{"compound": "BaGe7P12", "space_group": "R-3", "method": "HSE06", "calculated energy gap [eV]": 0.24, "observed": "band gap 1.6 eV (powder, diffuse reflectance)"}
{"compound": "CuAlGeTe4", "space_group": "I-4", "method": "HSE06", "calculated energy gap [eV]": 0.78}
{"compound": "MgSr2H6", "space_group": "P-3m1", "method": "HSE06", "calculated energy gap [eV]": 3.73}
{"compound": "VIrO5", "space_group": "C2/c", "method": "r2SCAN+U", "calculated energy gap [eV]": 0.00}
{"compound": "SnTi2CaO6", "space_group": "P2_1/m", "system": "no spin", "method": "r2SCAN", "calculated energy gap [eV]": 0.60}
{"compound": "LiHC2O2", "space_group": "P2_1/c", "method": "HSE06", "calculated energy gap [eV]": 4.75}
{"compound": "InZnAsSe", "space_group": "R3m", "method": "GW (G0W0@HSE06)", "calculated energy gap [eV]": 1.39}
{"compound": "Mg2Cd2Te3Se", "space_group": "C2", "method": "HSE06", "calculated energy gap [eV]": 2.32}
{"compound": "Sc2YS3", "space_group": "P-3m1", "method": "r2SCAN", "calculated energy gap [eV]": 0.00}
{"compound": "chalcopyrite AlCuS2", "method": "r2SCAN", "calculated energy gap [eV]": 2.28, "observed": "band gap 3.5 eV (chalcopyrite, 298 K)"}
{"compound": "RhLi2Ge", "space_group": "F-43m", "method": "r2SCAN", "calculated energy gap [eV]": 0.00}
{"compound": "SbTeBr", "space_group": "P3m1", "method": "HSE06", "calculated energy gap [eV]": 1.26}
{"compound": "elpasolite GaNaRb2F6", "method": "HSE06", "calculated energy gap [eV]": 8.67}
{"compound": "ScY3O6", "space_group": "Ia-3", "method": "r2SCAN", "calculated energy gap [eV]": 4.33}
{"compound": "Sn2MnO6", "space_group": "P4_2/mnm", "method": "r2SCAN", "calculated energy gap [eV]": 1.51}
{"compound": "As4Se4", "space_group": "P21/c", "method": "HSE06", "calculated energy gap [eV]": 2.12, "observed": "As4Se4 (amorphous): optical gap 1.55 eV (298 K, photon energy where absorption coefficient is about 8 cm-1, optical transmission)"}